Na2In2GeSe6 (Cc): calculated and measured properties

Band gap
- calculated, AM05: 1.49 eV
- calculated, vdW-DF-cx: 1.32 eV
- calculated, r2SCAN with spin-orbit coupling, on the r2SCAN+rVV10 structure: 1.78 eV
- calculated, PBE+D3: 1.33 eV
- calculated, rVV10: 1.07 eV
- calculated, PBE: 1.40 eV
- calculated, LDA: 1.26 eV
- calculated, MS2: 2.01 eV
- calculated, PBE0: 3.16 eV
- calculated, G0W0@HSE06, on the r2SCAN+rVV10 structure: 3.20 eV
- calculated, vdW-DF2: 0.95 eV
- calculated, HSE06: 2.39 eV
- calculated, r2SCAN: 1.87 eV
- calculated, r2SCANh, on the r2SCAN+rVV10 structure: 2.41 eV
- experiment: 2.47 eV (monoclinic)

Density
- calculated, r2SCAN: 4.24 g/cm³
- calculated, r2SCAN+rVV10: 4.37 g/cm³
- experiment: 4.38 g/cm³ (monoclinic, calculated from X-ray cell)

Volume
- calculated, rev-vdW-DF2: 28.91 Å³/atom
- calculated, r2SCAN+D4: 28.7 Å³/atom
- calculated, vdW-DF2: 31.75 Å³/atom
- calculated, HSE06: 29.8 Å³/atom
- calculated, PBE0: 29.71 Å³/atom
- calculated, optB86b-vdW: 28.76 Å³/atom
- calculated, LAK: 30.02 Å³/atom
- calculated, revPBE: 32.2 Å³/atom
- calculated, PBEsol: 28.55 Å³/atom
- calculated, HSEsol: 28.53 Å³/atom
- calculated, r2SCAN: 29.26 Å³/atom
- calculated, LDA: 27 Å³/atom
- calculated, SCAN: 28.95 Å³/atom
- calculated, PBE: 30.5 Å³/atom
- experiment: 28.33 Å³/atom (293 K, diffraction)